Simulation summary

kesterite Cu2ZnGeS4 | PBE0 | calculated widest DOS gap near the Fermi level EF: 2.698 eV | calculated HOMO-LUMO gap: 2.698 eV; vs experimental value: band gap 2.25 eV (single crystal, spectroscopic ellipsometry at room temperature)